Computed values

compound  symmetry  case  functional  remark  result  observed
K2Ta2SeS3  P3m1  -  WC  -  energy of formation -1.2 eV/atom  -
Y₂PtCu  #38  -  r²SCAN  -  lattice constant a 4.402 Å; lattice constant b 3.827 Å; lattice constant c 10.39 Å; density 8.282 g/cm³; mean distance to the nearest neighbour 2.830 Å  -
CaSnS3  Pnma  -  HISS  -  calculated smallest direct gap 1.799 eV  CaSnS3 (orthorhombic, Pnma): band gap 1.72 eV (film)
AgAu₂TeSe₃Br  #8  -  HSE  doubtful: it relaxed to a cell whose proportions differ from the given one's by over 8%  energy of formation -0.1 eV/atom  -
MgTiCu₄  #216  -  DFT-LDA  -  volume 13 Å³/atom  -
MgAgAs-type TiPtGe  -  -  HSE  -  calculated band gap 1.6 eV  -
LiAgAl₂Se₄  #82  -  HSEsol  doubtful  hole mass (harmonic mean over directions) 1.341 m_e  -
LaTiAlGe₂  #119  -  PET-OMat-S (machine-learned potential)  without LO-TO splitting  top optical phonon 289 cm-1  -
TiRh₂Pd  #123  -  GGA-PBEsol  -  phonon-limited resistivity at 300 K 13 μΩ cm  -
Nb₃TiMo₄  #123  -  HSEsol  -  calculated band gap 0.0 eV  -
BaHfBi₂  #166  -  HSE  -  volume 34 Å³/atom  -
AlIn₃P₃Sb  #6  uniaxial [100] strain of +1.2%  r²SCAN  -  lattice constant a 6.016 Å; lattice constant b 4.180 Å; lattice constant c 8.424 Å; density 4.594 g/cm³; mean distance to the nearest neighbour 2.511 Å; shortest distance from In to its first shell of neighbours 2.559 Å  -
Ga₂AlBP₄  #38  uniaxial [010] strain of -3%  r2SCAN+D4  -  energy relative to the unstrained cell 9.540 meV/atom; uniaxial stress, positive in tension -5.756 GPa  -
HfTi₄NbN₆  #123  -  PET-OMAD-S (machine-learned potential)  -  volume 10 Å³/atom  -
TaWMo₂Si₈  #47  -  HSE  -  density of states within about 0.4 eV of the Fermi level 0.170 states/eV per atom  -
TiSi2C3  Imm2  -  HSE  -  volume 11 Å³/atom  -
MgNbPt2  P4/mmm  -  PET-OMAD-S (machine-learned potential)  -  lowest optical phonon at the zone centre (negative if imaginary) 88.96 cm⁻¹  -
W2CSi  Pmc21  on the lattice of Ti2CSi  HSE  -  density of states within about 0.2 eV of the Fermi level 0.365 states/eV per atom  -
Mg₂Pb₅S₄Se₃  #160  -  DFT-LDA  -  volume 24 Å³/atom  -
Ba₃Sn₂S₇  #139  -  PET-OMat-S (machine-learned potential)  -  shear modulus (Hill average) 19.43 GPa; Young's modulus (Hill average) 51.22 GPa; elastic constant C11 67.40 GPa; elastic constant C12 42.46 GPa; elastic constant C13 28.17 GPa; elastic constant C33 90.04 GPa  -
Y₄Hf₃ZrP₄  #12  -  PET-OMat-S (machine-learned potential)  without LO-TO splitting  top optical phonon 271 cm-1  -
Hg₂Zn₃Se₄Te  #160  under 8 GPa  r2SCAN+D3(BJ)  -  calculated band gap 0.3 eV  -
CaLu2Au3  P4/mmm  -  WC  -  density of states within about 0.2 eV of the Fermi level 0.593 states/eV per atom  -
Ru₅Ni  #187  under 5 GPa  HSEsol  -  density of states within about 0.2 eV of the Fermi level 0.648 states/eV per atom  -
PdCuSc2  Fm-3m  -  AM05  -  density of states within about 0.2 eV of the Fermi level 0.710 states/eV per atom; mean Fermi velocity 5.076 10⁵ m/s  -
WZnAl₂  #119  -1% isotropic strain within the (001) plane  GGA-PBEsol  -  density of states within about 0.2 eV of the Fermi level 0.142 states/eV per atom; energy relative to the unstrained cell 3.459 meV/atom; mean in-plane stress, positive in tension -3.927 GPa  -
BaCu2S2  I41/amd  -  GGA-PBEsol  -  static permittivity 14  -
Rb2NaZrOF5  I4mm  -  DFT-LDA  -  energy of formation -3.3 eV/atom  -
MoFe₄  #87  -  r²SCAN  doubtful  volume 12 Å³/atom  -
Sr₂PdPtPb₆  #38  -  optB88-vdW  -  density of states within about 0.2 eV of the Fermi level 0.400 states/eV per atom  -
PtNi  #166  -  r2SCAN+rVV10  -  net moment 0.6 μB/atom  Ni0.5Pt0.5 (alloy, Fm-3m): saturation moment per atom 0.22 μB (average moment per atom)
InGaAlAs₃  #20  -  PET-OMAD-S+D3(BJ) (machine-learned potential)  -  bulk modulus 66 GPa  -